Calculations on C20H26N4NiO8 in P-1 with r²SCAN+rVV10 yield a volume of 9 Å³/atom. In the lab, Cs2 Mg1 Se8 Sn3 (P212121) shows a volume of 33.29 Å³/atom (293 K, diffraction). With r²SCAN+rVV10, we obtain for Cs2 Mg1 Se8 Sn3 in P2_12_12_1, no. 19 a volume of 33 Å³/atom. With r²SCAN+U, we obtain for Cs1 I6 Pu1 Y1 in P312, no. 149 a volume of 54 Å³/atom. With r2SCAN meta-GGA, we obtain for K3PaNp2O9 in P-3m1 a volume of 16 Å³/atom. Calculations on La1 N6 Zr4 in Cmcm, no. 63 with r2SCAN meta-GGA yield a volume of 13 Å³/atom. Calculations on O12 P4 Rb1 Y1 in P2_1/c, no. 14 with r2SCAN meta-GGA yield a volume of 13 Å³/atom. With r2SCAN meta-GGA, we obtain for Bi1 Y5 Zn2 in I4/mcm, no. 140 a volume of 27 Å³/atom. With r2SCAN meta-GGA, we obtain for Ga3 Rh4 Y2 Zn1 in P-4m2, no. 115 a volume of 18 Å³/atom.